Within r²SCAN, Ta$_{2}$VCN$_{2}$ (Ama2) is found to have a length of lattice vector a of 5.681 Å, a unit-cell parameter b of 9.051 Å, a c of 5.098 Å, a crystal density of 11.48 g/cm3 and an average nearest-neighbor distance ⟨d$_{NN}$⟩ of 2.058 Å.
Within r²SCAN, Fe$_{7}$Al$_{2}$ (P-3m1) (+1.2% biaxial strain in the (0001) plane) is found to have a length of lattice vector a of 4.145 Å, a c of 7.429 Å, a crystal density of 6.683 g/cm3, an average nearest-neighbor distance ⟨d$_{NN}$⟩ of 2.437 Å, a shortest bond length from Fe to its first coordination sphere of 2.389 Å and a maximum first-shell Fe–neighbour separation r$_{max}$ of 2.937 Å.
Fe$_{2}$Si (diiron silicide) (P-3m1) (+0.5% biaxial strain in the (0001) plane) was studied in GGA-PBEsol, where its length of lattice vector a equals 3.903 Å, its c equals 4.761 Å, its crystal density equals 7.391 g/cm3, its average nearest-neighbor distance ⟨d$_{NN}$⟩ equals 2.362 Å, its shortest bond length from Fe to its first coordination sphere equals 2.353 Å and its maximum first-shell Fe–neighbour separation r$_{max}$ equals 2.411 Å. In the lab, unstrained Fe2Si (P-3m1) shows a = 3.978, c = 5.069 Å (single crystal, single-crystal X-ray diffraction). In the lab, unstrained Fe2Si (phase not stated) shows a density of 7 g/cm³.
Within r²SCAN, Sc$_{2}$S$_{3}$ (scandium(III) sulfide) (R-3c) (+1.6% biaxial strain in the (11-20) plane) is found to have a length of lattice vector a of 6.507 Å, a c of 17.90 Å, a crystal density of 2.870 g/cm3, an average nearest-neighbor distance ⟨d$_{NN}$⟩ of 2.562 Å, a shortest bond length from S to its first coordination sphere of 2.557 Å and a maximum first-shell S–neighbour separation r$_{max}$ of 2.646 Å. Experimentally, unstrained Sc2S3 (Fddd) has a density of 2.91 g/cm³.
CuF3 (C2/m) (-2.4% biaxial strain in the (001) plane) was studied in r2SCAN+D3(BJ), where its length of lattice vector a equals 4.877 Å, its unit-cell parameter b equals 8.436 Å, its crystal density equals 4.305 g/cm3, its average nearest-neighbor distance ⟨d$_{NN}$⟩ equals 1.884 Å, its shortest bond length from Cu to its first coordination sphere equals 1.884 Å and its maximum first-shell Cu–neighbour separation r$_{max}$ equals 1.885 Å.
Within HSE06+D3, Bi$_{2}$OS$_{2}$ (P4/nmm) (-1.5% biaxial strain in the (110) plane) is found to have a length of lattice vector a of 3.908 Å, a c of 13.76 Å, a crystal density of 7.872 g/cm3, an average nearest-neighbor distance ⟨d$_{NN}$⟩ of 2.471 Å, a shortest bond length from S to its first coordination sphere of 2.480 Å and a maximum first-shell S–neighbour separation r$_{max}$ of 2.812 Å. As measured, unstrained Bi2OS2 (tetragonal layered, CeOBiS2 type, P4/nmm) has a = 3.961, c = 13.802 Å (300 K, synchrotron powder XRD).
Within r²SCAN, SnPb$_{3}$C$_{2}$Ge$_{2}$ (Pmm2) (+0.8% biaxial strain in the (001) plane) is found to have a length of lattice vector a of 3.925 Å, a unit-cell parameter b of 4.172 Å, a c of 11.92 Å, a crystal density of 7.735 g/cm3, an average nearest-neighbor distance ⟨d$_{NN}$⟩ of 2.428 Å and a shortest bond length from Sn to its first coordination sphere of 2.282 Å.
TiV$_{5}$Sn$_{2}$ (P-4m2) was studied in r²SCAN, where its length of lattice vector a equals 5.020 Å, its c equals 4.907 Å, its crystal density equals 7.251 g/cm3 and its average nearest-neighbor distance ⟨d$_{NN}$⟩ equals 2.510 Å.
Ge$_{3}$Si$_{7}$ (R3m) was studied in GGA-PBEsol, where its length of lattice vector a equals 3.888 Å, its c equals 47.58 Å, its crystal density equals 3.314 g/cm3 and its average nearest-neighbor distance ⟨d$_{NN}$⟩ equals 2.363 Å.
Within HSE06, Cd$_{3}$Hg$_{2}$Zn$_{3}$S$_{8}$ (P3m1) is found to have a length of lattice vector a of 4.036 Å, a c of 26.63 Å, a crystal density of 5.264 g/cm3, an average nearest-neighbor distance ⟨d$_{NN}$⟩ of 2.446 Å, a shortest bond length from Zn to its first coordination sphere of 2.341 Å and a maximum first-shell Zn–neighbour separation r$_{max}$ of 2.436 Å.
TlSe-type InGaSe$_{2}$ was studied in r²SCAN, where its length of lattice vector a equals 8.230 Å, its c equals 6.096 Å, its crystal density equals 5.510 g/cm3, its average nearest-neighbor distance ⟨d$_{NN}$⟩ equals 2.573 Å and its average distance from Ga to its 4 nearest neighbors equals 2.415 Å. As measured, it has a = 8.051, c = 6.317 Å (X-ray diffraction).
Within GGA-PBEsol, MoNiCu$_{2}$ (P4mm) is found to have a length of lattice vector a of 2.588 Å, a c of 7.201 Å, a crystal density of 9.699 g/cm3 and an average nearest-neighbor distance ⟨d$_{NN}$⟩ of 2.510 Å.